{"formula": "Gd4ScRu24", "sg": "I-43m", "xc": "PBE+U", "unit-cell parameter a [Å]": 9.721}
{"formula": "AuCu3Sn4", "sg": "P-3m1", "case": "+3.6% shear strain between [11-20] and [1-100]", "xc": "DFT (PBE)", "computed bandgap [eV]": 0.00}
{"formula": "HfSnSe4", "case": "sheet", "xc": "r2SCAN meta-GGA", "N(E) within ~0.2 eV of E_F [states/eV per atom]": 0.138}
{"formula": "CuBiS2", "sg": "Pnma", "case": "+2.4% biaxial strain in the (001) plane", "xc": "DFT (PBE)", "reciprocal of the direction-averaged inverse hole effective mass [m_e]": 2.189, "strain energy E_s [meV per atom]": 4.134}
{"formula": "SrMgF4", "sg": "Cmc21", "case": "+2% biaxial strain in the (001) plane", "xc": "CHGNet 0.3.0 (machine-learned potential)", "volume [Å³ per atom]": 14.2, "lab value": "unstrained SrMgF4 (P21): volume = 13.31 Å³/atom (298 K, diffraction)"}
{"formula": "AuPdIn", "sg": "F-43m", "xc": "PET-OMAD-S (machine-learned potential)", "C11 [GPa]": 100.5, "C12 [GPa]": 117.3, "C44 [GPa]": -14.23}
{"formula": "LaNbN2Br2", "sg": "Pmm2", "xc": "SCAN", "computed bandgap [eV]": 0.92}
{"formula": "Sr2GaAsN4", "sg": "P4mm", "xc": "DFT (PBE)", "N(E) within ~0.2 eV of E_F [states/eV per atom]": 0.280}
{"formula": "4H-SiC", "case": "+3% uniaxial strain along [0001], other dimensions held", "xc": "r2SCAN meta-GGA", "ε_s": 10.1, "lab value": "SiC (4H, P63mc): static permittivity = 10 (298 K, undoped)"}
{"formula": "Hf4ZrW3C8", "sg": "Cm", "case": "+2.4% biaxial strain in the (001) plane", "xc": "SevenNet-0 (machine-learned potential)", "strain energy E_s [meV per atom]": 12.81, "mean biaxial stress (tension positive) [GPa]": 7.283}
{"formula": "KLiTa2O6", "sg": "Pmm2", "xc": "r2SCAN meta-GGA", "remark": "doubtful: it includes the strain energy of another functional's geometry", "ΔH_f [eV per atom]": -2.91}
{"formula": "ScFeGe", "sg": "P-62m", "case": "spins alternating (0001) planes", "xc": "DFT-LDA", "N(E) within ~0.4 eV of E_F [states/eV per atom]": 0.922, "maximum site-projected spin moment [Bohr magnetons]": 1.791, "lab value": "ScFeGe (P-62m): ordered moment = 0.53 μB (for Fe, at 4 K, by neutron diffraction, on a single crystal)"}